Computed values

Calculations on Al2CuRu [P4/mmm, no. 123] with SevenNet-0 (machine-learned potential) yield a lowest optical phonon at the zone centre (negative if imaginary) of 97.01 cm⁻¹.

With DFT-LDA, we obtain for Ni3Pd [R-3m, no. 166] (remark: doubtful: it includes the strain energy of another functional's geometry) an energy of formation of 0.1 eV/atom.

With SevenNet-0+D3(BJ) (machine-learned potential), we obtain for F4IRb5 [P4/mmm, no. 123] (at 1.5 GPa) a volume of 27 Å³/atom.

Calculations on InGaAl4P6 [C222] (+1.5% uniaxial strain along [010], other dimensions held) with DFT (PBEsol) yield a mean distance to the nearest neighbour of 2.391 Å, a shortest distance from In to its first shell of neighbours of 2.525 Å and a longest distance from In to its first shell of neighbours of 2.525 Å.

Calculations on K5AuCSe [R3m] with DFT (PBE) yield a density of states within about 0.2 eV of the Fermi level of 0.849 states/eV per atom.

Calculations on CoMo3 [R-3m] with PET-OMat-S (machine-learned potential) (remark: not the ground state) yield an energy of formation of 0.2 eV/atom.

Calculations on Pt3Cd3Sn2 [Pm] (-2% biaxial strain in the (001) plane) with DFT (PBEsol) yield a longest distance from Pt to its first shell of neighbours of 3.643 Å and a strain normal to the (001) plane of 4.047 %.

Calculations on rock-salt SnS [Fm-3m] with AM05 (remark: doubtful; without LO-TO splitting) yield a top optical phonon of 59 cm-1.

Calculations on AlN (aluminum nitride) [Fm-3m, no. 225] with DFT (PBE) yield an energy relative to the zinc blende structure of 140.1 meV/atom.

With DFT (PBE), we obtain for a 2D sheet of ordered SnS0.5Se0.5 (+0.8% uniaxial strain in its plane, at right angles to a shortest lattice vector) a transverse strain in the plane of -0.314 %.

With DFT (PBE), we obtain for B11 AuTi a density of states within about 0.2 eV of the Fermi level of 0.522 states/eV per atom and a mean Fermi velocity of 4.242 10⁵ m/s.

With DFT (PBEsol), we obtain for O6Si2Ti [C222, no. 21] (+2% biaxial strain in the (001) plane, other dimensions held) an energy relative to the unstrained cell of 8.425 meV/atom and a mean in-plane stress, positive in tension of 4.176 GPa.

With DFT (PBEsol), we obtain for Mg2N2Zn [I4/mmm, no. 139] a bulk modulus of 118 GPa.

Calculations on CoPdSi4 [R-3m, no. 166] with r2SCAN meta-GGA yield a density of states within about 0.4 eV of the Fermi level of 0.213 states/eV per atom.

With DFT (PBE), we obtain for CHfV [P3m1, no. 156] (on the lattice of TaVC) a mean distance to the nearest neighbour of 2.094 Å and a mean distance from the Hf site to its 3 nearest neighbours of 2.230 Å.

Calculations on AlInN3Sc [P3m1, no. 156] with HSEsol yield a calculated smallest direct gap of 3.500 eV.

Calculations on BaCo2O6Zr [P4/mmm, no. 123] with DFT (PBEsol) yield a lattice constant a of 3.703 Å, a lattice constant c of 7.559 Å, a density of 7.088 g/cm³ and a mean distance to the nearest neighbour of 2.006 Å.

With HSE06@PBE, we obtain for a 2D sheet of ordered In0.5Ga0.5Se (remark: doubtful) an ionization energy of 6.4 eV.

With PBE+D3(BJ), we obtain for NbW3S7Se [Pm] (-1% biaxial strain in the (001) plane) an energy relative to the unstrained cell of 3.161 meV/atom and a mean in-plane stress, positive in tension of -2.808 GPa.

Calculations on HFeSe2 [Pnnm] (-2% biaxial strain in the (001) plane) with PET-OMat-S (machine-learned potential) yield an energy relative to the unstrained cell of 9.624 meV/atom and a mean in-plane stress, positive in tension of -5.196 GPa.

With r2SCAN+D3(BJ), we obtain for P4S5 (tetraphosphorus pentasulfide) [P2_1/m, no. 11] (-0.75% uniaxial strain along [001]) an energy relative to the unstrained cell of 0.113 meV/atom and a uniaxial stress, positive in tension of -0.171 GPa.

Experiment gives MgGeN2 (Pna21) a band gap of 4.28 eV (film, optical transmittance). Calculations on MgGeN2 (magnesium germanium nitride) [P3m1, no. 156] with DFT (PBEsol) (remark: doubtful: the gap is so narrow that the bands may be crossed or inverted) yield a calculated band gap of 0.1 eV.

Calculations on Sc3AlO6 [Cm] (+1.6% uniaxial strain along [010]) with DFT (PBE) yield a lattice constant a of 11.38 Å, a lattice constant b of 3.158 Å, a lattice constant c of 6.755 Å, a density of 3.668 g/cm³, a mean distance to the nearest neighbour of 1.975 Å and a shortest distance from O to its first shell of neighbours of 1.841 Å.

With DFT (PBEsol), we obtain for AsInPSb [Pmm2, no. 25] (+0.75% biaxial strain in the (010) plane) (remark: doubtful) a mean Fermi velocity of 6.362 10⁵ m/s.

With SCAN, we obtain for SiC (silicon carbide) [P6_3/mmc, no. 194] (remark: doubtful: it includes the strain energy of another functional's geometry) an energy relative to the P3m1 structure of 846.0 meV/atom.

Calculations on ordered In0.5Ga0.5S [P-3m1, no. 164] (+0.75% biaxial strain in the (0001) plane) with PBE+D3(BJ) yield a volume of 24 Å³/atom.

With DFT (PBE), we obtain for BaSrAl8 [Cmmm] (remark: without LO-TO splitting) a top optical phonon of 350 cm-1.

Calculations on ordered In0.5Al0.5Bi [Amm2, no. 38] with RPBE yield a density of states within about 0.2 eV of the Fermi level of 0.397 states/eV per atom, a mean Fermi velocity of 8.915 10⁵ m/s, a shear modulus (Hill average) of 19.73 GPa, a Young's modulus (Hill average) of 50.11 GPa, a Poisson's ratio (Hill average) of 0.270 and a longitudinal speed of sound in a polycrystal of 2.840 km/s.

With DFT (PBEsol), we obtain for Cs2HfS3 [P2_1/m, no. 11] (-0.75% uniaxial strain along [001]) an energy relative to the unstrained cell of 0.245 meV/atom and a uniaxial stress, positive in tension of -0.328 GPa.

With PET-OMat-S (machine-learned potential), we obtain for CoRuSi2 [P4mm, no. 99] a lowest optical phonon at the zone centre (negative if imaginary) of 148.6 cm⁻¹.

As measured, unstrained Li2MnO3 (C2/m) has an optical gap of 2.03 eV (roughly, at an unstated temperature, from the optical absorption edge). Calculations on layered Li2MnO3 (+1.5% biaxial strain in the (001) plane) with vdW-DF yield a calculated smallest direct gap of 1.902 eV.

Calculations on InGaSb2 [Cm] with DFT (PBE) yield a volume of 26 Å³/atom.